* Ga4SSe2Te (space group No. 156), P3m1 order with 12% unlike pairs: MACE-MPA-0+D3(BJ) (machine-learned potential) G_H 17.66 GPa, VRH-averaged elastic modulus E 44.58 GPa, elastic tensor component C11 73.07 GPa, elastic tensor component C12 22.06 GPa, elastic tensor component C13 14.22 GPa, elastic tensor component C33 44.67 GPa
* HgTe (space group P3221), +1% biaxial strain in the (0001) plane, other dimensions held: DFT (PBE) (remark: without LO-TO splitting) highest phonon wavenumber at q = 0 (without LO–TO splitting) 170 cm-1 [measured: HgTe (zinc blende, F-43m): highest zone-centre phonon 116 cm⁻¹ (film, 1.5 K, resonant Raman scattering)]